| Compound | Space group | Case | Theory | Remark | Result | experiment |
|---|---|---|---|---|---|---|
| wolframite-type magnesium wolframate | - | zinc substitutional on tungsten (Zn_W), 1/4 substitution | OFR2 | - | theoretical largest energy gap near the Fermi level 2.344 eV; theoretical ε(lowest unoccupied) − ε(highest occupied) 0.285 eV | undoped MgWO4 (wolframite, monoclinic, P2/c): band gap = 4.06 eV |
| HfTa4Si3 | I4/mcm | (101) slab, film thickness 11.3 Å | HISS | - | work function Φ 4.09 eV | - |
| ScAgZn2 | Fm-3m | neutral scandium vacancy (V_Sc), 32-atom simulation cell, with respect to the elemental phases | DFT-LDA | doubtful: it includes the strain energy of another functional's geometry | defect formation enthalpy ΔHf 1.84 eV | - |
| YPdAuAg | I-4m2 | neutral yttrium-on-silver antisite (Y_Ag), 32 atoms/cell | r2SCAN+SOC | - | electronic DOS in a window of about ±0.4 eV centered on the Fermi energy 0.452 states/eV per atom | - |
| Nb4CrSi3 | I4/mcm | (101) surface, 8.8 Å film | DFT (PBEsol) | - | electronic DOS in a window of about ±0.2 eV centered on the Fermi energy 0.673 states/eV per atom | - |
| Fe2Pd8Sb | C2/m | (100) slab, film thickness 6.7 Å | HSE03 | - | work function Φ 4.33 eV | - |
| KNaLi2S2 | P4mm | Ba substituting for K, 1 in 4 | hybrid DFT (HSE06) | - | theoretical largest energy gap near the Fermi level 3.225 eV; theoretical ε(lowest unoccupied) − ε(highest occupied) 0.000 eV | - |
| Pd8Te | I4/mmm | (110) slab, film thickness 11.7 Å | r2SCAN+SOC | doubtful: it includes the strain energy of another functional's geometry | surface energy per unit area 1.70 J/m² | - |
| YIrBi | P-62m | - | DFT (PBEsol) | - | theoretical band gap 0.00 eV | - |
| In3Ga | Fmmm | - | DFT (PBEsol) | - | volume 23.7 Å^3/atom | - |
| NbNi8 | - | thin (100)-oriented layer, ~11 Å thick ({110} of the parent cubic lattice), outermost Ni replaced by Cu | HSEsol | - | theoretical band gap 0.00 eV | - |
| TiCo4Au | F-43m | copper substitutional on gold (Cu_Au), 1/4 substitution | DFT (r2SCAN) | doubtful | lattice parameter a 6.697 Å; average nearest-neighbor distance at the 16-coordinate dopant site 2.786 Å; lattice volume change on a per-atom basis -1.381 % | - |